How well do first-principles methods describe K2Cr2HAsO10 (P32)?

Volume
- calculated, r²SCAN: 15.52 Å³/atom
- experiment: 15.61 Å³/atom (296 K, diffraction)
- experiment: 15.62 Å³/atom (294 K, diffraction)